Q: What does rVV10 give for Hf2S2SeTe [P3m1, no. 156]?
A: The formation energy is -1.34 eV/atom.

Q: What does PBEsol+SOC give for MoRu [Pm-3m] (remark: doubtful)?
A: The density of states within about 0.2 eV of the Fermi level is 1.948 states/eV per atom and the largest spin moment on one atom is 0.292 μB.

Q: What does DFT-PBEsol give for AuCuF6 [R-3]?
A: The volume is 14.1 Å³/atom.

Task: estimate the DFT-HSE06 result for BaCuGa [P4/nmm].
Answer: density of states within about 0.2 eV of the Fermi level 0.602 states/eV per atom

Task: estimate the DFT-HSE06 result for RbNiH [Cmcm, no. 63] (remark: doubtful: the cells may be in different spin or electronic states, so their differences needn't come from the stated change).
Answer: lowest optical phonon at the zone centre (negative if imaginary) 28.81 cm⁻¹

Q: What does DFT-HSE06 give for BiO2 [C2/c, no. 15] (uniaxially strained by +3% along [001])?
A: The calculated smallest direct gap is 2.296 eV, the energy relative to the unstrained cell is 4.571 meV/atom and the uniaxial stress, positive in tension is 3.942 GPa.
Measurements on unstrained BiO2 (C2/c) find an optical gap of 2.0 eV (at an unstated temperature).

Task: estimate the DFT-PBEsol result for SnSiC [P-3m1] (-3% uniaxial strain along [1-100]) (remark: without LO-TO splitting).
Answer: highest zone-center phonon frequency 833 cm-1

Task: estimate the PBEsol0 result for KBrCl2 [R-3m, no. 166] ([1-100], [0001] shear strain component = +1.5%).
Answer: calculated smallest direct gap 4.844 eV, energy relative to the unstrained cell 0.011 meV/atom and shear stress 0.006 GPa

Task: estimate the DFT-PBEsol result for Sc2InN3 [Immm] (-0.8% biaxial strain in the (010) plane).
Answer: energy relative to the unstrained cell 1.959 meV/atom and mean in-plane stress, positive in tension -3.213 GPa

Task: estimate the DFT-HSE06 result for Ag2AuCoO4 [Pm] (on the lattice of Na2AuCoO4).
Answer: largest spin moment on one atom 1.794 μB

Task: estimate the GFN1-xTB (tight binding) result for cubic TiS2 (biaxial ε_∥ = -0.75%, (110) plane).
Answer: calculated smallest direct gap 0.229 eV

Task: estimate the PET-OMat-S (machine-learned potential) result for CsLiCdS2 [I-4m2, no. 119].
Answer: lowest optical phonon at the zone centre (negative if imaginary) 42.30 cm⁻¹

Task: estimate the DFT-PBEsol result for Cu2ZnSnSe4 [I-42m, no. 121].
Answer: elastic constant C44 35.04 GPa, Poisson's ratio (Hill average) 0.332, longitudinal speed of sound in a polycrystal 4.163 km/s, transverse speed of sound in a polycrystal 2.088 km/s and elastic Debye temperature 246.2 K

Task: estimate the LAK result for InB3P2Sb2 [P-4m2, no. 115].
Answer: calculated smallest direct gap 0.291 eV

Q: What does DFT-r2SCAN give for HgP2 [Pna21] (+1.5% uniaxial strain along [001], other dimensions held)?
A: The mean distance to the nearest neighbour is 2.295 Å, the shortest distance from P to its first shell of neighbours is 2.182 Å and the longest distance from P to its first shell of neighbours is 2.579 Å.

Q: What does DFT-PBEsol give for V4SiC2S [P-6m2] (on the lattice of Ti4SiC2S)?
A: The density of states within about 0.2 eV of the Fermi level is 0.778 states/eV per atom.

Task: estimate the DFT-r2SCAN result for ZnAl2B6 [P6/mmm].
Answer: formation energy 0.05 eV/atom

Task: estimate the HSE12s result for Y3PdIn2 [P-3m1] (remark: without LO-TO splitting).
Answer: highest zone-center phonon frequency 177 cm-1

Task: estimate the DFT-r2SCAN result for CdMg4S4Se [I-4m2] (-3% biaxial strain in the (110) plane).
Answer: energy relative to the unstrained cell 7.681 meV/atom and mean in-plane stress, positive in tension -1.783 GPa

Task: estimate the MACE-MPA-0 (machine-learned potential) result for Zn2Si [R-3m, no. 166].
Answer: volume 16.8 Å³/atom

Q: What does DFT-PBEsol give for Sn5Ge4Si [Imm2] (at 2 GPa)?
A: The density of states within about 0.2 eV of the Fermi level is 0.085 states/eV per atom.

Task: estimate the DFT-PBEsol result for AgZnGe [F-43m, no. 216].
Answer: calculated band gap 0.00 eV

Task: estimate the vdW-DF-C09 result for LaSn2Sb [P4/mmm, no. 123] (remark: doubtful: it includes the strain energy of another functional's geometry).
Answer: formation energy -0.63 eV/atom

Q: What does PBEsol+D3(BJ) give for In5As3O3 [Pmm2] (remark: doubtful: it includes the strain energy of another functional's geometry)?
A: The formation energy is -0.53 eV/atom.